With PBE, we obtain for rhombohedral YSc2Ga2N5 (R-3m, No. 166) a volume per atom of 11.4 Å^3/atom.
Calculations on rhombohedral AlGaSe3 (R32, No. 155) with LDA yield a formation enthalpy of -0.68 eV atom⁻¹.
Calculations on diamond-cubic Ge (Fd-3m) with PBE (remark: without LO-TO splitting) yield a top zone-centre optical mode of 273 cm⁻¹. In the lab, it shows a highest zone-centre phonon of 301 cm⁻¹ (diamond type, Raman scattering).
With MACE-MPA-0 (machine-learned potential), we obtain for B2 nickel monoaluminide (Pm-3m, No. 221) (+1% isotropic strain within the (001) plane) a minimum optical phonon frequency ω_min at the Γ point (imaginary modes negative) of 268.6 cm⁻¹.
With MACE-MPA-0 (machine-learned potential), we obtain for monoclinic Ta2WCN2 (Pm, No. 6) (remark: doubtful: it relaxed to a cell whose proportions differ from the given one's by over 8%) a formation enthalpy of -0.54 eV atom⁻¹.
With PBE0, we obtain for high-temperature clinoenstatite (magnesium metasilicate) (-1.5% isotropic strain within the (001) plane) a calculated minimum vertical band gap of 7.545 eV. In experiments on unstrained MgSiO3 (enstatite, Pbca), the band gap is 8.8 eV (300 K, normal-incidence specular reflectance).
Calculations on monoclinic WCrO3F2 (P2_1/m, No. 11) with PBE+U yield a cell length a of 3.787 Å, a b-axis length of 10.04 Å, a c-axis lattice parameter of 5.447 Å and a cell angle beta (conventional cell) of 106.4 degrees.
Calculations on 4H-elemental silver (P6_3/mmc, No. 194) with PET-OMat-S (machine-learned potential) yield a volume per atom of 17.8 Å^3/atom. Experiment gives Ag (P63/mmc) a volume of 18.04 Å³/atom (diffraction).
Calculations on rocksalt hafnium mononitride with WC yield a N(E) within ~0.2 eV of E_F of 0.309 states/eV per atom and an average Fermi velocity of 10.79 10⁵ m/s.
Calculations on monoclinic Ti2ZrMoC4 (C2/m, No. 12) with PET-MAD-S 1.6 (machine-learned potential) yield a volume per atom of 10.9 Å^3/atom.
Calculations on hcp Ru (P63/mmc) (+3.38% shear strain between [0001] and [1-100]) with EAM (force field) yield a minimum optical phonon frequency ω_min at the Γ point (imaginary modes negative) of 152.8 cm⁻¹.
Calculations on hcp Cu (P63/mmc) with rSCAN yield a N(E) within ~0.2 eV of E_F of 0.316 states/eV per atom and an average Fermi velocity of 10.08 10⁵ m/s.
With HSE06@PBE, we obtain for trigonal rubidium hexafluorostannate (Rb2SnF6) (P-3m1, No. 164) (at the lattice parameters of Cs2SnF6) a calculated minimum vertical band gap of 7.565 eV.
Calculations on trigonal BiCuCoSn (P3m1, No. 156) (at the lattice parameters of AuCuCoSn) with LDA yield a N(E) within ~0.2 eV of E_F of 0.493 states/eV per atom and an average Fermi velocity of 5.986 10⁵ m/s.
Calculations on trigonal Ce2TiO6 (P-3m1, No. 164) with SevenNet-l3i5 (machine-learned potential) yield a volume per atom of 12.2 Å^3/atom.
Calculations on cubic Ba2OsAlS6 (Fm-3m, No. 225) with LDA yield a N(E) within ~0.2 eV of E_F of 0.776 states/eV per atom.
With LDA+U, we obtain for monoclinic sodium ferrite (NaFeO2) (C2/m, No. 12) (+1% isotropic strain within the (100) plane) a largest local magnetic moment (spin contribution) of 4.149 μB. Experiment gives unstrained NaFeO2 (β, Pna21) an ordered moment of 4.2 μB (for Fe, 290 K).
Calculations on W2Nb2S7Se (Pm) with LAK yield a N(E) within ~0.4 eV of E_F of 0.392 states/eV per atom.
With GW (G0W0 from PBE), we obtain for trigonal ordered Ga0.5Al0.5As0.5Sb0.5 (P3m1, No. 156) a calculated minimum vertical band gap of 0.730 eV.
Calculations on CoNiAl (I4mm) (+3% uniaxial strain along [110]) with PBE yield a net spin moment of 0.40 μB per atom.
With PBEsol, we obtain for tetragonal ordered Hf0.75Ti0.25S2 (I-42m, No. 121) a formation enthalpy of -1.31 eV atom⁻¹.
Calculations on tetragonal ordered HfGe0.5Si0.5O4 (I-4, No. 82) with HSE06@PBE yield a calculated E_gap of 6.37 eV.
Calculations on Ba2AgSb (Fm-3m) (+3.38% shear strain between [110] and [001]) with PET-OMat-S (machine-learned potential) (remark: without LO-TO splitting) yield a top zone-centre optical mode of 93 cm⁻¹.
Calculations on trigonal Sc2AlN3 (P-3m1, No. 164) with PBEsol yield a calculated E_gap of 0.15 eV.